1. UAsP (space group P4/nmm): r2SCAN+rVV10 formation enthalpy -1.0 eV per atom
2. Sr2BeTeO6 (space group Fm-3m): DFT-r2SCAN magnetization M 0.0 Bohr magnetons per atom
3. CsLuHf2O6 (space group P-3m1): r2SCAN+rVV10 density ρ 9.27 g cm⁻³, formation energy with respect to competing phases 121 meV per atom, cohesive energy 7.02 eV per atom
4. rock-salt MnO: r2SCAN+U+rVV10 formation enthalpy -2.0 eV per atom; vs measured: formation enthalpy = -92 kcal/mol (manganosite, 298 K)
5. Hf3Ni3Sb4 (space group I-43d): DFT-r2SCAN magnetization M 0.0 Bohr magnetons per atom
6. hexagonal CaU<sub>3</sub>Sb<sub>2</sub>Te<sub>3</sub> (space group No. 193): r2SCAN+rVV10 largest atom-resolved magnetic moment 2.81 μ_B, magnetization 0.42 T, modulus of the electron spin polarization P(E<sub>F</sub>) 79 %, energy advantage of parallel spin alignment over the best alternative arrangement 14 meV per magnetic atom
7. LaAlF6 (space group Fm-3m): DFT-r2SCAN calculated energy gap 7.2 eV
8. monoclinic Cs<sub>12</sub>Cu<sub>11</sub>O<sub>12</sub> (space group No. 5): DFT-r2SCAN density ρ 4.56 g cm⁻³, formation energy with respect to competing phases 26 meV per atom, cohesive energy 3.49 eV per atom
9. CaFe2O4-type MgAl<sub>2</sub>O<sub>4</sub>: DFT-r2SCAN average volume per atom 9 Å³ per atom; vs measured: MgAl2O4 (Fd-3m): volume = 9.42 Å³/atom (diffraction)
10. tetragonal Rb<sub>2</sub>MgCdF<sub>6</sub> (space group No. 123): DFT-r2SCAN formation enthalpy -3.1 eV per atom
11. Li2FeSiO4 (space group I-42m): r2SCAN+U largest atom-resolved magnetic moment 3.36 μ_B, magnetization 0.00 T, energy advantage of parallel spin alignment over the best alternative arrangement -3 meV per magnetic atom
12. tetragonal BaCa<sub>3</sub> (space group No. 123): DFT-r2SCAN average volume per atom 48 Å³ per atom
13. orthorhombic TaCoB (space group No. 62), without spin polarization: DFT-r2SCAN bulk modulus B<sub>0</sub> 302 GPa
14. monoclinic Zn<sub>2</sub>In<sub>2</sub>Te<sub>5</sub> (space group No. 5): DFT-HSE06 calculated energy gap 1.7 eV
15. tetragonal LaBi (space group No. 123), without spin polarization: DFT-r2SCAN calculated energy gap 0.0 eV; vs measured: LaBi (NaCl type, Fm-3m): band gap = 0 eV (a metal, no gap)
16. Lu4Y2O9 (space group C2/m): r2SCAN+rVV10 average volume per atom 13 Å³ per atom